{"formula": "Cu₂GeS₂Te", "sg": "Cc, monoclinic", "xc": "HSE06", "calculated minimum direct energy gap [eV]": 1.25, "calculated fundamental gap including spin–orbit effects [eV]": 1.14}
{"formula": "AlCrNb", "sg": "Amm2, orthorhombic", "xc": "PBEsol+DMFT at 600 K with a fixed double counting", "share of the density of states projected onto magnetic ions at the poorer gap edge in dynamical mean-field theory (0 if there is no gap or a wide band sets it) [%]": 0.00, "average long-lived magnetic moment of the Cr atoms from DMFT [μ_B]": 0.58}
{"formula": "BaBrNSr (01-18) surface", "sg": "R-3m, rhombohedral", "xc": "r²SCAN+rVV10", "IP [eV]": 2.91}
{"formula": "rock-salt lanthanum monosulphide", "sg": "Fm-3m, cubic", "xc": "the RPA on formation and cohesion (on r²SCAN's orbitals)", "formation energy from exact exchange plus RPA correlation (EXX+RPA) [eV per atom]": -2.30, "measured": "formation enthalpy = -109 kcal/mol (298 K)"}
{"formula": "WC-type SeZr (20-21) surface", "xc": "r2SCAN", "surface energy [J/m^2]": 1.53}
{"formula": "CuAuSn", "sg": "I4/mmm", "xc": "r2SCAN", "mean atomic volume [Å3/atom]": 18.1}
{"formula": "Co2FeO4", "sg": "Imma", "xc": "HSE06", "calculated minimum direct energy gap [eV]": 2.48}
{"formula": "MgN₂Ti", "sg": "R-3m, rhombohedral", "xc": "HSE06", "calculated minimum direct energy gap [eV]": 2.56}
{"formula": "NaRb₂Se₄Ta", "sg": "Fddd, orthorhombic", "xc": "r²SCAN+rVV10", "magnetic moment [Bohr magnetons per atom]": 0.00}
{"formula": "MoRu2", "sg": "Cmcm", "xc": "r2SCAN", "formation energy per atom [eV per atom]": 0.04}
{"formula": "C₂NbTa₂", "sg": "C2/c, monoclinic", "xc": "r2SCAN", "formation energy per atom [eV per atom]": -0.65}
{"formula": "MgB9N", "sg": "R-3m", "xc": "r2SCAN", "mean atomic volume [Å3/atom]": 7.9, "measured": "volume = 7.96 Å³/atom (293 K, diffraction)"}
{"formula": "Fe2Pt", "sg": "I4/mmm", "xc": "r2SCAN", "largest site-resolved magnetic moment [μ_B]": 3.06, "net magnetization [T]": 1.89, "absolute value of the spin polarization at EF [%]": 73, "energy of the lowest non-ferromagnetic order relative to the ferromagnetic state [meV per magnetic atom]": 14}
{"formula": "Hg₂S₂Se₂Si", "sg": "C2, monoclinic", "xc": "r²SCAN+rVV10", "mean atomic volume [Å3/atom]": 24.3}
{"formula": "KClO2", "sg": "Cmcm", "xc": "AFQMC on the volume (against r²SCAN)", "relative change in cell volume on going from DFT to auxiliary-field QMC [%]": -1.0}
{"formula": "LiO₄RbZn₃", "sg": "Cm, monoclinic", "xc": "r2SCAN", "formation energy per atom [eV per atom]": -1.67}